Simulation summary

MoSSe [P-6m2, hexagonal], phosphorus atom occupying a sulfur lattice site (P_S), 25% P by r2SCAN+D3(BJ) -> lattice constant a 3.248 Å, lattice constant c 12.45 Å, change in volume per atom -0.888 %
Ge3Si3N8 [C2, monoclinic] by DFT (PBE) -> lattice constant a 9.462 Å, lattice constant b 6.709 Å, lattice constant c 6.644 Å, β of the conventional cell 134.4 °
Hf4Ti4Si5 [Cmmm, orthorhombic], gallium atom occupying a silicon lattice site (Ga_Si) (site 2 of 4), 1 in 10 by DFT (PBE) -> lattice constant a 8.131 Å, lattice constant b 8.777 Å, lattice constant c 6.749 Å, mean distance from the doped site to its 8 nearest neighbours 2.713 Å, change in volume per atom 0.457 %
Zr2AlN MAX phase, germanium atom occupying an aluminum lattice site (Ge_Al), 25% Ge by DFT (PBE) -> lattice constant a 3.255 Å, lattice constant c 14.28 Å, mean distance from the doped site to its 12 nearest neighbours 3.068 Å, change in volume per atom -0.808 %
Ba2PCl [R-3m] by DFT-LDA -> lattice constant a 4.556 Å, lattice constant c 21.88 Å, density 4.320 g/cm³, mean distance to the nearest neighbour 3.161 Å, shortest distance between two atoms 3.120 Å [lab value: a = 4.631, c = 22.71 Å (diffraction), density = 4.01 g/cm³ (anti-α-NaFeO2 type)]
cubic Laves phase cerium dialuminide, tin atom occupying an aluminum lattice site (Sn_Al), 1 in 16 by DFT (PBEsol) -> lattice constant a 7.905 Å, mean distance from the doped site to its 6 nearest neighbours 2.874 Å, change in volume per atom 1.615 %
NbMo, (100) film, about 8 Å thick by DFT (PBE) -> lattice constant a 4.527 Å, lattice constant b 4.603 Å, mean distance to the nearest neighbour 2.685 Å, height between the outermost atoms 6.333 Å
NdLaTe6, 2D sheet by DFT (PBEsol) -> lattice constant a 4.348 Å, height between the outermost atoms 9.222 Å
La2Sb [I4/mmm, tetragonal] by DFT (PBE) -> lattice constant a 4.665 Å, lattice constant c 18.22 Å, density 6.691 g/cm³, mean distance to the nearest neighbour 3.326 Å, shortest distance between two atoms 3.299 Å [lab value: a = 4.626, c = 18.06 Å (powder, 298 K, X-ray diffraction), density = 6.87 g/cm³ (298 K, X-ray density)]
BiSbS3 [Cm] by r2SCAN+D3(BJ) -> lattice constant a 14.44 Å, lattice constant b 3.848 Å, lattice constant c 9.263 Å, density 5.532 g/cm³, mean distance to the nearest neighbour 2.538 Å, β of the conventional cell 95.27 °
Mo [Im-3m], Hf substituting for Mo, 1 in 32 by DFT-LDA -> lattice constant a 3.118 Å, mean distance from the doped site to its 8 nearest neighbours 2.744 Å, change in volume per atom 0.750 %
hexagonal lanthanum oxysulfide [P-3m1, trigonal], cadmium atom occupying a lanthanum lattice site (Cd_La), 1 in 12 by DFT (PBEsol) -> lattice constant a 3.990 Å, lattice constant c 6.937 Å, change in volume per atom -0.687 %
RhCoAl2 [P4/mmm, tetragonal] by DFT (PBE) -> lattice constant a 2.941 Å, lattice constant c 5.826 Å
PtTe [R-3m], Li substituting for Pt, 1 in 14 by PBE+D3(BJ) -> lattice constant a 3.982 Å, lattice constant c 19.46 Å, mean distance from the doped site to its 6 nearest neighbours 2.670 Å, change in volume per atom -0.268 %
Bi2Sb2SeTe5, Ge substituting for Sb in a sheet, 1 in 4 by DFT (PBEsol) -> lattice constant a 4.206 Å, lattice constant b 7.296 Å, height between the outermost atoms 7.483 Å, mean distance from the doped site to its 6 nearest neighbours 2.915 Å, change in area per atom -1.513 %
Sr2TiSnO6 [I4/m, tetragonal] by DFT (PBE) -> lattice constant a 5.650 Å, lattice constant c 8.105 Å
rock-salt chromium nitride [Fm-3m, cubic] by DFT (PBEsol) (remark: not the ground state) -> lattice constant a 4.052 Å, density 6.588 g/cm³, mean distance to the nearest neighbour 2.026 Å, shortest distance between two atoms 2.026 Å [lab value: a = 4.148 Å (rock salt (B1), powder, varies with formation temperature, X-ray diffraction), density = 6.1 g/cm³ (B1, X-ray density)]
Si3Ge2C3 [Cmm2] by DFT (PBE) -> lattice constant a 6.703 Å, lattice constant b 6.812 Å, lattice constant c 4.775 Å
Pt3In7 [Im-3m], Ag substituting for In (4-fold site), 1 in 28 by DFT (PBEsol) -> lattice constant a 9.434 Å, mean distance from the doped site to its 4 nearest neighbours 2.831 Å, change in volume per atom -0.434 %
Hf2TiC3 [Immm, orthorhombic] by DFT (PBEsol) -> lattice constant a 3.192 Å, lattice constant b 4.521 Å, lattice constant c 9.562 Å, density 10.61 g/cm³, mean distance to the nearest neighbour 2.235 Å, shortest distance between two atoms 2.217 Å
SnSi3Ge4 [Amm2] by DFT (PBE) -> lattice constant a 4.068 Å, lattice constant b 8.152 Å, lattice constant c 11.53 Å
hexagonal tungsten carbide [P-6m2, hexagonal], phosphorus atom occupying a carbon lattice site (P_C), 1 in 18 by DFT (PBEsol) -> lattice constant a 2.922 Å, lattice constant c 2.853 Å, mean distance from the doped site to its 6 nearest neighbours 2.304 Å, change in volume per atom 2.216 %
yttrium niobate [P21, monoclinic] by DFT (PBE) -> lattice constant a 5.243 Å, lattice constant b 5.221 Å, lattice constant c 5.427 Å, density 5.553 g/cm³, mean distance to the nearest neighbour 2.018 Å, β of the conventional cell 98.30 ° [lab value: YNbO4 (β-fergusonite, C2/c): density = 5.57 g/cm³ (calculated from cell)]
SiGe [P-6m2], Mn substituting for Si, 1 in 18 by DFT (PBE) -> lattice constant a 3.960 Å, lattice constant c 6.524 Å, mean distance from the doped site to its 4 nearest neighbours 2.423 Å, change in volume per atom 0.368 %